crystal; space group; system; method; result; observed
orthorhombic In3AsP2; Cmc21; -; PBE+D3; mean electron mass 0.03 m_e; -
ZrCl4; P2/c; -; PET-MAD-S 1.6+D3(BJ) (machine-learned potential); volume 27.4 Å³/atom; volume 27.82 Å³/atom (diffraction)
orthorhombic AlPb2NbO6; Pmm2; -; PBE; "lattice constant a 3.959 Å; lattice constant b 7.879 Å; lattice constant c 4.051 Å"; -
triclinic ordered AlP0.2Sb0.2As0.6; P1; neutral arsenic vacancy (site 1 of 3), cell size N_atoms = 30; PBEsol; "mean outward shift of the defect site's first shell of neighbours -0.324 Å; largest shift of a host atom 0.752 Å"; -